Computed values

sodium hyperoxide in Pnnm by r2SCAN+rVV10 => formation enthalpy -0.90 eV/atom; vs experiment: NaO2 (Fm-3m): formation enthalpy = -260.2 kJ/mol (298 K)
Au3HoPd4 in Pmmm by vdW-DF3-opt2 => density 14.61 g/cm^3, Fermi-level density of states 0.324 per eV per atom
HP2Rb3Zn in Cm by DFT-r2SCAN => density 2.49 g/cm^3, cohesive energy Ec 2.23 eV/atom
AgF4Ru in P21/c by DFT-r2SCAN => theoretical band gap Eg 0.77 eV
B3GeKNa in R-3m by DFT-r2SCAN => theoretical band gap Eg 1.10 eV
Rh3Y in Pm-3m by DFT-PBE => formation enthalpy -0.47 eV/atom
NaNd2O6Os in P21/c by DFT-r2SCAN => density 7.62 g/cm^3, ΔE vs. competing phases -27 meV atom⁻¹
CsCdAs in P-6m2 by r2SCAN+rVV10 => theoretical band gap Eg 0.19 eV
vanadium trifluoride in Pnma by r2SCAN+U+rVV10 => spin polarisation of the current along its most favourable direction 0.0 %, largest altermagnetic splitting between spin-up and spin-down bands 0.00 eV, mean altermagnetic spin-splitting energy ⟨ΔE⟩ 0.000 eV, energy of the lowest non-altermagnetic order relative to the lowest altermagnetic order -12.4 meV per magnetic atom
lanthanum cobaltate in Pnma by r2SCAN+U => maximum local magnetic moment 2.90 μ_B, magnetization 0.00 T, energy advantage of parallel spin alignment over the best alternative arrangement -15.4 meV per magnetic atom; vs experiment: LaCoO3 (phase not stated): saturation moment per atom = 0.14 μB (film, 10 K, epitaxially strained on LSAT(111))
BeTe2 in P-421m by rVV10 => density 5.06 g/cm^3
Pd3ScZn2 in Cmmm by DFT-r2SCAN => cell volume per atom 15.0 Å³ per atom
BaIn2Te4 in I422 by DFT-r2SCAN => formation enthalpy -0.97 eV/atom
Y2Cu15Al2 in R-3m by DFT-r2SCAN => density 7.55 g/cm^3, ΔE vs. competing phases 32 meV atom⁻¹, cohesive energy Ec 4.06 eV/atom, Fermi-level density of states 0.50 per eV per atom
Hf5Te2V in I4/mcm by r2SCAN+rVV10 => net spin moment 0.00 μ_B/atom
Br6Cs2NbV in P-3m1 by r2SCAN+U => formation enthalpy -1.45 eV/atom
BaSnS3 in Imma by DFT-r2SCAN => density 4.59 g/cm^3, ΔE vs. competing phases 115 meV atom⁻¹, cohesive energy Ec 4.05 eV/atom; vs experiment: BaSnS3 (monoclinic): density = 4.14 g/cm³ (experimental)
CsTiCl3 in Imm2 by r2SCAN+rVV10 => formation enthalpy -2.13 eV/atom; vs experiment: CsTiCl3 (P63/mmc): formation enthalpy = -245.7 kcal/mol, or -2.131 eV/atom
BeCaO2 in P21/c by DFT-r2SCAN => cell volume per atom 10.4 Å³ per atom
F6NiPtRb2 in P4/mmm by r2SCAN+U => cell volume per atom 15.1 Å³ per atom
Ba2MnScO5 in Pmc21, transition: Néel by r2SCAN+U fit to orders => T_N^MF (total-energy mapping) 283 K, paramagnetic Curie temperature θp by total-energy mapping of magnetic orders 173 K, magnon band width W_mag (fit to spin configurations) 65 meV, spin-wave speed c from a spin model fitted to the energies of magnetic orderings 6.7 km/s
alpha-sodium vanadium trioxide by r2SCAN+rVV10 => cell volume per atom 13.4 Å³ per atom; vs experiment: NaVO3 (Cc): volume = 13.74 Å³/atom (diffraction)
Ba3BrEu2O5 in Pmmm by r2SCAN+rVV10 (remark: the magnetic order is undecided) => net spin moment 0.00 μ_B/atom
dicobalt trioxide in R-3c, spin-unpolarized by r2SCAN+rVV10 => cell volume per atom 8.3 Å³ per atom
AsBaMnSb in P4/nmm by DFT-r2SCAN => formation enthalpy -0.93 eV/atom
BaNRh in P63/mmc, spin-unpolarized by r2SCAN+rVV10 => formation enthalpy -0.57 eV/atom
ordered Cs0.5K0.5AsO3 in C2 by DFT-r2SCAN => electronic contribution to the dielectric constant from r2SCAN 2.45
Fe2Si2Th in I4/mmm by DFT-r2SCAN => density 8.08 g/cm^3, ΔE vs. competing phases -44 meV atom⁻¹, cohesive energy Ec 5.46 eV/atom, Fermi-level density of states 0.48 per eV per atom
F6KRb2Rh in Fm-3m by DFT-r2SCAN => bulk modulus B 43 GPa
CuIO2Sr2 in R-3m by DFT-r2SCAN => theoretical minimum vertical gap between the valence and conduction bands 2.77 eV
CNU2 in I41/amd by r2SCAN+rVV10 => theoretical band gap Eg 0.00 eV
Ge2Sc7Si8Ti3 in Pm by DFT-PBE => formation enthalpy -0.79 eV/atom